{"compound": "Ga5NP4", "space_group": "R3m", "method": "PET-OMAD-S+D3(BJ) (machine-learned potential)", "remark": "without LO-TO splitting", "top zone-centre optical mode [1/cm]": 586}
{"compound": "CuRu2Ta", "space_group": "Fm-3m, no. 225", "method": "r²SCAN", "ΔE_f [eV per atom]": -0.13}
{"compound": "HfTaAsP", "space_group": "P-6m2", "method": "MACE-MPA-0 (machine-learned potential)", "arithmetic mean of the Voigt and Reuss shear moduli [GPa]": 77.79, "polycrystalline Young's modulus (Hill) [GPa]": 197.4, "C11 [GPa]": 197.8, "C12 [GPa]": 82.38, "C13 [GPa]": 124.7, "C33 [GPa]": 260.2}
{"compound": "Zn2SSe", "space_group": "P-4m2", "method": "SG4", "average volume per atom [Å³/atom]": 20.7}
{"compound": "Cd2Nb", "space_group": "P6/mmm, no. 191", "method": "GGA-PBEsol", "orientation-averaged ρλ product [10⁻¹⁶ Ω m²]": 11.21, "(ρλ)_ab [10⁻¹⁶ Ω m²]": 16.03, "c-axis resistivity–mean free path product [10⁻¹⁶ Ω m²]": 7.003, "VRH Poisson's ratio": 0.324, "speed of sound (longitudinal, polycrystalline) [km s⁻¹]": 4.429, "S-wave velocity of the polycrystalline material [km s⁻¹]": 2.258}
{"compound": "C40 vanadium disilicide", "space_group": "P6222, no. 180", "system": "+1% biaxial strain parallel to (11-20)", "method": "MS0", "average volume per atom [Å³/atom]": 12.8, "observed": "unstrained VSi2 (P6422): volume 12.82 Å³/atom (diffraction)"}
{"compound": "AgYS2", "space_group": "C2, no. 5", "method": "mBJ", "theoretical E_g (direct) [eV]": 2.815}
{"compound": "Pt2W", "space_group": "I4/mmm, no. 139", "method": "GGA-PBEsol", "remark": "without LO-TO splitting", "top zone-centre optical mode [1/cm]": 179}